Calculated properties

formula  space group  system  theory  remark  low-frequency dielectric constant  experiment
NaPt2Se3  R-3m  -  DFT-PBEsol  doubtful  16.1  -
strontium scandate  Fd-3m  -  DFT-r2SCAN  -  19.4  -
H4La4S2SeTe  C2/m  -  DFT-PBEsol  -  15.1  -
FH4K5  R-3m  -  r²SCAN+D3(BJ)  -  6.4  -
CdMg2Se5Zn2  R3m  -  DFT-PBEsol  doubtful  9.3  -
Cl6Cs2IrNa  P-3m1  -  DFT-PBEsol  -  5.9  -
LiNaGa2S4  I-4  -  DFT-PBEsol  -  8.0  -
2H-CuO2Y  -  -  DFT-PBEsol  -  11.0  -
calcium peroxide  C2/c  ε = +3% along [010], all other strain components zero  DFT-PBEsol  -  10.3  -
F4K2OSTe  Cm  -  DFT-PBEsol  -  6.7  -
B2BaMgO5  C2  -  r²SCAN+D3(BJ)  -  7.5  -
Cd3In6O12SrTe  R3m  -  DFT-PBEsol  doubtful  9.8  -
8H-zinc(II) sulfide  P63mc  biaxially strained by +0.8% in the (11-20) plane  DFT-PBEsol  -  9.1  unstrained ZnS (phase not stated): static permittivity 8.3 (300 K)
K2Li4LaAcAs4  C2/m  +1% biaxial strain in the (001) plane, other dimensions held  DFT-PBEsol  doubtful  21.1  -
Ba4SeTe3  Cmmm  -1.6% biaxial strain in the (001) plane  DFT-r2SCAN  -  11.9  -
wurtzite cadmium(II) sulfide  P63mc  ε = +2% along [0001], all other strain components zero  DFT-r2SCAN  -  9.2  unstrained CdS (P63mc): static permittivity 8.7 (300 K)
Cs4Au2PBi  Amm2  -  DFT-PBEsol  doubtful  14.9  -
2H-copper(I) aluminate  -  biaxially strained by -1.2% in the (11-20) plane  DFT-PBEsol  -  9.5  unstrained CuAlO2 (R-3m): static permittivity 9.3 (single crystal, in the basal plane, infrared reflectance and fringe fit)
KLaO6Ti2  C2/m  -2% [010] uniaxial strain  DFT-r2SCAN  -  15.3  -
Ca3S2SrTe2  Cmmm  biaxially strained by -1.5% in the (001) plane  DFT-r2SCAN  -  21.3  -
MgCd3S2Te2  Fmm2  -  DFT-PBEsol  doubtful  10.2  -
LuZnPO  R-3m  on the lattice of LaZnPO  DFT-r2SCAN  doubtful  33.0  -
Al3As2GaP2  Amm2  -1.6% [100] uniaxial strain  DFT-PBEsol  doubtful  11.7  -
rubidium hydrogen sulfide  Cmc21  under an applied pressure of 3 GPa  DFT-r2SCAN  -  5.6  -